Simulation summary

| crystal | space group | functional | result | experiment |
|---|---|---|---|---|
| CdO₂Sn | P4/nmm | PBE+D3(BJ) | ρ 6.729 g/cm^3; mean NN distance 2.241 Å; lattice constant a 4.053 Å; c 7.904 Å; ⟨d⟩ from the Cd site to its 4 NNs 2.224 Å | - |
| Cs2InSbBrCl5 | I4mm | DFT-PBE | ρ 3.355 g/cm^3; mean NN distance 2.954 Å; lattice constant a 8.027 Å; c 11.67 Å; ⟨d⟩ from the Sb site to its 6 NNs 2.707 Å | - |
| Al₃O₆Sc | Cm | DFT-PBE | ρ 3.711 g/cm^3; mean NN distance 1.877 Å; lattice constant a 10.93 Å; unit-cell parameter b 2.960 Å; c 6.385 Å; conventional-cell β 105.9 degrees | - |
| CdNa₂Pb | F-43m | DFT-r2SCAN | ρ 6.075 g/cm^3; mean NN distance 3.190 Å; lattice constant a 7.366 Å; ⟨d⟩ from the Na site to its 8 NNs 3.190 Å | a = 7.39 Å (diffraction) |